DFT results

formula; symmetry; case; measured; method; remark; result
ordered Ag₂Te₀.₇₅Se₀.₂₅; #1; -; -; HSE06 with spin–orbit coupling; -; "Seebeck coefficient S of the undoped material in its most conductive direction at room temperature -794 μV/K; Seebeck coefficient S of the undoped material in its most conductive direction at 600 K -421 μV/K; Seebeck coefficient S of the undoped material in its most conductive direction at 900 K -303 μV/K; intrinsic Seebeck coefficient along the second most conductive axis at room temperature -373 μV/K; intrinsic Seebeck coefficient along the second most conductive axis at 600 K -187 μV/K; intrinsic Seebeck coefficient along the second most conductive axis at 900 K -137 μV/K"
SrAl₂SiO₃N₂; #19; -; -; r²SCAN; -; maximum polar-mode LO frequency ωLO 1035 cm-1
Ba₅(AsO₄)₃Cl apatite; -; -; -; r²SCAN; -; "vibrational free energy at 50 K 58 meV atom⁻¹; vibrational free energy at 100 K 54 meV atom⁻¹; vibrational free energy at 200 K 39 meV atom⁻¹; vibrational free energy at 298 K 15 meV atom⁻¹; vibrational free energy at 600 K -95 meV atom⁻¹; vibrational free energy at 1000 K -297 meV atom⁻¹"
KNH₂; #11; -; highest zone-centre phonon 3253 cm⁻¹ (powder, 295 K, ATR FT-IR); r2SCAN+rVV10; without LO-TO splitting; ω_max(Γ) 3434 cm-1
Zr5Rh3; P63/mcm; -; -; r²SCAN; -; "plasma frequency ωp 2.8 eV; Fermi velocity vF (rms) 0.27 ×10⁶ m/s; sum of the spin-up and spin-down DOS at the Fermi energy 0.83 per eV per atom; λe-ph 1.24; transport electron-phonon coupling constant 1.26; phonon energy at 50% of the integrated transport EPC strength λtr 7.5 meV"
SrZnBi₂ intermetallic; #139; -; -; HSE06 with spin–orbit coupling; -; "intrinsic conductivity normalised by the relaxation time τ at room temperature 56 ×10¹⁸ per Ω m s; intrinsic conductivity normalised by the relaxation time τ at 600 K 89 ×10¹⁸ per Ω m s; intrinsic conductivity normalised by the relaxation time τ at 900 K 120 ×10¹⁸ per Ω m s"
YCuSe₂ (yttrium copper selenide); #12; -; -; r²SCAN; -; "mean Y on-site force constant 118 N/m; mean Cu on-site force constant 52 N/m; mean Se on-site force constant 112 N/m"
Gd(SO₄)(OH); #14; -; -; r2SCAN and HSE06; -; maximum polar-mode LO frequency ωLO 3679 cm-1
Sr₂TeF₂; #139; -; -; r²SCAN; -; "phonon cut-off frequency ν_max 364 cm-1; highest LO phonon frequency at Γ 363 cm-1; mean phonon frequency 167 cm-1; Debye temperature from the mean lattice vibrational frequency 320 K; widest phononic band gap 23 cm-1; zero-point energy 31.0 meV atom⁻¹"
TlBa₂(OH)₇; #15; -; -; r²SCAN; -; "phonon cut-off frequency ν_max 3779 cm-1; highest LO phonon frequency at Γ 3779 cm-1; mean phonon frequency 820 cm-1; Debye temperature from the mean lattice vibrational frequency 1573 K; widest phononic band gap 2113 cm-1; zero-point energy 152.5 meV atom⁻¹"
BaNd2MnS5; I4/mcm; -; -; r²SCAN; -; "vibrational free energy at 50 K 31 meV atom⁻¹; vibrational free energy at 100 K 26 meV atom⁻¹; vibrational free energy at 200 K 5 meV atom⁻¹; vibrational free energy at 298 K -26 meV atom⁻¹; vibrational free energy at 600 K -165 meV atom⁻¹; vibrational free energy at 1000 K -408 meV atom⁻¹"
KNiAsO4; R-3; at 300 K; -; r2SCAN+U; -; "median free path ℓ of the phonons that carry heat 58 nm; median phonon group velocity (heat-carrying modes) 2.9 km/s; median relaxation time of heat-carrying phonons 18 ps"
Cu₂CdSiS₄; #121; at 600 K; -; r²SCAN; -; "intragranular κ_lat along the a axis (grain size 100 nm) 1.4 W/(m K); intragrain lattice thermal conductivity along b for a grain size of 100 nm 1.4 W/(m K); lattice thermal conductivity κL of an individual 100 nm crystallite along the c axis 1.0 W/(m K)"
C₃H₄LiN₇O; #2; n-type conduction; -; HSE06 with spin–orbit coupling; -; "maximum power factor divided by relaxation time at room temperature 5.0 ×10¹⁰ W/(m K² s); maximum power factor divided by relaxation time at 600 K 9.5 ×10¹⁰ W/(m K² s); maximum power factor divided by relaxation time at 900 K 12 ×10¹⁰ W/(m K² s)"
Gd₃NiAlS₇ (gadolinium nickel aluminum sulfide); #173; at 600 K; -; r²SCAN; -; "lattice thermal conductivity κL in the a direction 0.85 W/(m K); κ_lat (b axis) 0.85 W/(m K); lattice thermal conductivity along [001] 1.4 W/(m K)"
TiRhAs; F-43m; at 600 K; -; r²SCAN; -; "median free path ℓ of the phonons that carry heat 32 nm; median phonon group velocity (heat-carrying modes) 2.7 km/s; median relaxation time of heat-carrying phonons 9.7 ps"